First-principles data

DFT (PBE) run on tungsten disulphide (space group P6_3/mmc) finished: theoretical smallest direct gap = 1.851 eV [measured: smallest direct gap 1.97 eV (spectroscopic ellipsometry)]
PBE+D3 run on LaBiAl2O6 (space group P4_2/mcm), at 12 GPa finished: theoretical smallest direct gap = 3.216 eV
GW (G₀W₀@PBE) run on HfAsI (space group P3m1) finished: theoretical smallest direct gap = 2.341 eV
HSE06@PBE run on LiGaAsCl (space group I2_12_12_1), +1% biaxial strain in the (010) plane finished: theoretical smallest direct gap = 1.909 eV
HSE06 hybrid DFT run on ZnHgSSe (space group Pmm2) finished: theoretical smallest direct gap = 1.076 eV
HSE06 hybrid DFT run on Ge7Si3 (space group R3m), -3% biaxial strain in the (0001) plane finished: theoretical smallest direct gap = 1.348 eV
DFT-LDA run on Bi2STe2 (space group R3m), at 3 GPa finished: theoretical smallest direct gap = 0.348 eV [measured: Bi2STe2 (R-3m) at ambient pressure: band gap 0.22 eV (polycrystal, from the Seebeck coefficient against temperature)]
HSE06@PBE run on Mg5CdO6 (space group C2/m), -0.75% biaxial strain in the (001) plane finished: theoretical smallest direct gap = 4.627 eV